First-principles data

| crystal | space group | case | method | remark | result | measured |
|---|---|---|---|---|---|---|
| SmCo2P2 | I4/mmm | -0.8% uniaxial strain along [001] | BEEF-vdW | - | density of electronic states g(E) within roughly 0.2 eV on either side of the Fermi level 1.595 states/eV per atom; near-EF spin polarization 71.53 %; largest local magnetic moment (spin contribution) 5.400 μ_B; strain energy per atom 0.205 meV atom⁻¹; stress along the uniaxial loading direction (positive for tension) -0.450 GPa | - |
| PtAgCuAl | Pmmm | +1.6% biaxial strain in the (001) plane | LDA | - | density of electronic states g(E) within roughly 0.2 eV on either side of the Fermi level 0.394 states/eV per atom; ⟨vF⟩ 6.633 10⁵ m/s; strain energy per atom 4.836 meV atom⁻¹; mean in-plane stress σ∥ (positive = tensile) 3.283 GPa | - |
| Ba3Mn2O5 | Immm | on the lattice of Ba3Cu2O5 | r2SCAN | - | density of electronic states g(E) within roughly 0.2 eV on either side of the Fermi level 0.133 states/eV per atom; near-EF spin polarization 4.44 %; largest local magnetic moment (spin contribution) 3.525 μ_B | - |
| In2PbFeCl6 | R-3 | -0.8% uniaxial strain along [11-20] | MS-B86bl | - | density of electronic states g(E) within roughly 0.2 eV on either side of the Fermi level 0.520 states/eV per atom; near-EF spin polarization -100 %; largest local magnetic moment (spin contribution) 3.535 μ_B | - |
| La2Pd3CuGa4 | P-4m2 | -1.6% uniaxial strain along [100] | PBEsol | doubtful | density of electronic states g(E) within roughly 0.2 eV on either side of the Fermi level 0.629 states/eV per atom; strain energy per atom 1.404 meV atom⁻¹ | - |
| Ba4PtNi | C2/m | - | HSE06 | - | density of electronic states g(E) within roughly 0.2 eV on either side of the Fermi level 0.463 states/eV per atom | - |
| ZrFePb2O6 | Fm-3m | - | r2SCAN | - | density of electronic states g(E) within roughly 0.2 eV on either side of the Fermi level 0.482 states/eV per atom; near-EF spin polarization -36.45 %; largest local magnetic moment (spin contribution) 2.409 μ_B | - |
| ScSn2N3 | P-3m1 | - | r2SCAN | - | density of electronic states g(E) within roughly 0.2 eV on either side of the Fermi level 0.131 states/eV per atom | - |
| Pt2In | P63/mmc | on the lattice of Ni2In | r2SCAN | - | density of electronic states g(E) within roughly 0.2 eV on either side of the Fermi level 0.234 states/eV per atom | - |
| V3In | P4/mmm | on the lattice of Nb3In | PBEsol | - | density of electronic states g(E) within roughly 0.2 eV on either side of the Fermi level 1.294 states/eV per atom; ⟨vF⟩ 1.705 10⁵ m/s; Hill shear modulus 32.72 GPa; Young's modulus (Voigt–Reuss–Hill average) 76.74 GPa; second-order elastic constant C11 77.24 GPa; second-order elastic constant C12 8.86 GPa | - |
| YNiAu4 | F-43m | - | rSCAN | - | density of electronic states g(E) within roughly 0.2 eV on either side of the Fermi level 0.653 states/eV per atom | - |
| BaSrAgCuO4 | Pmmm | - | r2SCAN | - | density of electronic states g(E) within roughly 0.2 eV on either side of the Fermi level 0.158 states/eV per atom | - |
| Ti2MoS4Se2 | Cm | - | rev-vdW-DF2 | - | density of electronic states g(E) within roughly 0.2 eV on either side of the Fermi level 0.543 states/eV per atom | - |
| TiCu2Al | P4/mmm | - | PBEsol | - | density of electronic states g(E) within roughly 0.2 eV on either side of the Fermi level 0.646 states/eV per atom; ⟨vF⟩ 4.632 10⁵ m/s; near-EF spin polarization 2.77 %; Hill shear modulus 65.96 GPa; Young's modulus (Voigt–Reuss–Hill average) 170.6 GPa; second-order elastic constant C11 183.5 GPa | - |
| Mg4PdHg2 | R-3m | - | BEEF-vdW | - | density of electronic states g(E) within roughly 0.2 eV on either side of the Fermi level 0.320 states/eV per atom; Hill shear modulus 19.62 GPa; Young's modulus (Voigt–Reuss–Hill average) 51.70 GPa; second-order elastic constant C11 81.27 GPa; second-order elastic constant C12 36.24 GPa; second-order elastic constant C13 24.41 GPa | - |
| Au7Pb | Fm-3m | - | HSE06 | doubtful | density of electronic states g(E) within roughly 0.2 eV on either side of the Fermi level 0.319 states/eV per atom | - |
| L10 FeNi | P4/mmm | -1.2% uniaxial strain along [001] | r2SCAN-L | - | density of electronic states g(E) within roughly 0.2 eV on either side of the Fermi level 0.604 states/eV per atom; ⟨vF⟩ 4.781 10⁵ m/s; near-EF spin polarization -51.01 %; largest local magnetic moment (spin contribution) 2.705 μ_B; strain energy per atom 0.692 meV atom⁻¹; stress along the uniaxial loading direction (positive for tension) -2.323 GPa | unstrained FeNi (alloy, Fm-3m): ordered moment = 2.6 μB (for Fe, neutron diffuse scattering) |
| TiCo2Al | P4/mmm | - | v2-sregTM | - | density of electronic states g(E) within roughly 0.2 eV on either side of the Fermi level 0.738 states/eV per atom; ⟨vF⟩ 2.685 10⁵ m/s | - |
| RbNaAuBr4 | Pmmm | - | LDA | - | density of electronic states g(E) within roughly 0.2 eV on either side of the Fermi level 0.241 states/eV per atom | - |
| VNi3AlGa | P4mm | - | LDA | - | density of electronic states g(E) within roughly 0.2 eV on either side of the Fermi level 0.813 states/eV per atom | - |
| TaCo | Pm-3m | - | r2SCAN+SOC | not the ground state | density of electronic states g(E) within roughly 0.2 eV on either side of the Fermi level 0.307 states/eV per atom; largest local magnetic moment (spin contribution) 1.639 μ_B; largest magnitude of the atomic orbital moment μL 0.093 μ_B | - |
| LuCu2Si | Cmcm | +2% biaxial strain in the (100) plane, other dimensions held | r2SCAN | - | density of electronic states g(E) within roughly 0.2 eV on either side of the Fermi level 0.364 states/eV per atom; strain energy per atom 8.026 meV atom⁻¹; mean in-plane stress σ∥ (positive = tensile) 4.644 GPa | - |
| NiAlPb | F-43m | - | r2SCAN | - | density of electronic states g(E) within roughly 0.2 eV on either side of the Fermi level 0.342 states/eV per atom; ⟨vF⟩ 9.631 10⁵ m/s; Hill shear modulus 38.51 GPa; Young's modulus (Voigt–Reuss–Hill average) 101.5 GPa; second-order elastic constant C11 150.6 GPa; second-order elastic constant C12 63.37 GPa | - |
| CoSn4 | P4/nbm | - | r2SCAN | doubtful | density of electronic states g(E) within roughly 0.2 eV on either side of the Fermi level 0.472 states/eV per atom | - |